DFT results

hybrid DFT (HSE06) predicts that Rb2HgMnCl6 [Fm-3m, #225] has a calculated band gap of 1.74 eV. DFT (r2SCAN) gives Y2NiPdAl4 [Amm2, #38] a calculated band gap of 0.00 eV. DFT (r2SCAN) predicts that RuRhSn4 [I4/mcm] has a calculated band gap of 0.00 eV. hybrid DFT (HSE06) predicts that Yb2MgReO6 [P21/c, #14] has a calculated band gap of 1.29 eV. r2SCAN+rVV10 predicts that Cs2PtTe2 [Immm, #71] has a calculated band gap of 1.14 eV. r2SCAN+rVV10 predicts that NaNb2PS10 [C2/c] has a calculated band gap of 1.83 eV. DFT (r2SCAN) predicts that Yb5Pt3 [P63/mcm, #193] has a calculated band gap of 0.00 eV. GW (G₀W₀@r2SCAN) gives ordered Ba0.25Sr0.75TiO3 [P4/mmm, #123] a calculated band gap of 3.57 eV. Measurements on Ba0.25Sr0.75TiO3 (alloy, Pm-3m) find a band gap of 3.4 eV (film, UV-vis spectrophotometry). DFT (r2SCAN) predicts that ErMgAg [P-62m, #189] (remark: 4f levels left out) has a calculated band gap of 0.00 eV. DFT (r2SCAN) predicts that CuMoC2O4NH5 [P-1] has a calculated band gap of 1.58 eV. hybrid DFT (HSE06) predicts that K2PO4 [P21/c, #14] has a calculated band gap of 5.86 eV. hybrid DFT (HSE06) predicts that C6H7BrO4 [P21, #4] has a calculated band gap of 5.38 eV. hybrid DFT (HSE06) predicts that Sr3SiO [Pnma] has a calculated band gap of 0.70 eV. In experiments on Sr3SiO (Pnma), the band gap is 0.84 eV (powder, diffuse reflectance). DFT (r2SCAN) predicts that SrPtIn4 [Pmma, #51] has a calculated band gap of 0.00 eV. DFT (r2SCAN) gives Au8Al2Bi [C2/m, #12] a calculated band gap of 0.00 eV. hybrid DFT (HSE06) gives FrTlS [Pnma, #62] a calculated band gap of 2.23 eV.